Simulation summary

## Fe$_{6}$CoPt (P4/mmm)
PET-OMat-S (machine-learned potential) results
V/N: 12.3 Å^3/atom

## Sr2TiMoO6 (I4/m), [100] axis strained uniaxially by -1.5%
DFT (PBE) results
V/N: 12.4 Å^3/atom

## corundum-type In2O3 (R-3c)
r2SCAN meta-GGA results
V/N: 12.8 Å^3/atom
expt.: volume 12.61 Å³/atom (diffraction)

## Sn$_{2}$GeSiO$_{8}$ (P2/m), +3% (001) biaxial strain
revPBE+D3(BJ) results
V/N: 10.8 Å^3/atom

## B$_{2}$S$_{2}$Te (I4$_{1}$md), external pressure of 3 GPa
DFT (PBEsol) results
V/N: 15.8 Å^3/atom

## MgZnTe$_{2}$ (P3m1)
MACE-MPA-0 (machine-learned potential) results
V/N: 32.2 Å^3/atom

## Al$_{3}$NPAs (P3m1)
PET-MAD-S 1.6 (machine-learned potential) results
V/N: 17.6 Å^3/atom

## Au2O3 (Fdd2)
PET-OMAD-S (machine-learned potential) results
V/N: 13.0 Å^3/atom
expt.: volume 12.95 Å³/atom (diffraction)

## Ga$_{4}$B$_{2}$N$_{3}$P$_{3}$ (P3m1)
rev-vdW-DF2 results
V/N: 13.5 Å^3/atom

## rock-salt barium telluride
PBE+D4 results
V/N: 42.7 Å^3/atom
expt.: volume 42.62 Å³/atom (diffraction)

## GeSi$_{5}$N$_{8}$ (Pm), +1% (001) biaxial strain
DFT (PBEsol) results
V/N: 10.9 Å^3/atom

## Ti$_{7}$NbN$_{8}$ (C2/m), +1% axial strain in the [100] direction
DFT (PBEsol) results
V/N: 9.5 Å^3/atom

## NiAs-type AuSn
DFT (PBEsol) results
V/N: 22.6 Å^3/atom
expt.: volume 22.35 Å³/atom (diffraction)

## In2GaAl3N6 (P31m), P31m order with 33% unlike pairs
PET-MAD-S 1.6+D3(BJ) (machine-learned potential) results
V/N: 12.1 Å^3/atom

## InAlGa3Sb5 (Pm)
DFT (PBEsol) results
V/N: 30.0 Å^3/atom

## CdZn$_{3}$O$_{4}$ (P3m1)
DFT (PBE) results
V/N: 13.5 Å^3/atom

## hexagonal cadmium telluride
Stillinger-Weber (force field) results
V/N: 34.0 Å^3/atom
expt.: CdTe (F-43m): volume 34.01 Å³/atom (diffraction)

## chalcopyrite CuGaSe2 (I-42d)
PET-OMAD-S+D3(BJ) (machine-learned potential) results
V/N: 20.8 Å^3/atom
expt.: volume 21.76 Å³/atom (293 K, diffraction)

## YSc$_{2}$InN$_{4}$ (Cm), +1% axial strain in the [100] direction
DFT (PBEsol) results
V/N: 12.4 Å^3/atom

## Zr$_{2}$HF (P$\bar{4}$m2), external pressure of 6 GPa
DFT (PBEsol) results
V/N: 13.6 Å^3/atom

## Ge$_{2}$Sb$_{2}$Se$_{2}$Te$_{3}$ (Cm), +2.4% (001) biaxial strain
DFT (PBEsol) results
V/N: 29.0 Å^3/atom

## MoCrO$_{3}$S$_{3}$ (Pm)
vdW-DF2 results
V/N: 23.1 Å^3/atom

## IrPtPd$_{2}$Si$_{4}$ (Pm)
DFT (PBE) results
V/N: 15.0 Å^3/atom

## RuIr$_{2}$NbO$_{8}$ (Cmm2), +0.8% axial strain in the [001] direction
MACE-MPA-0 (machine-learned potential) results
V/N: 11.4 Å^3/atom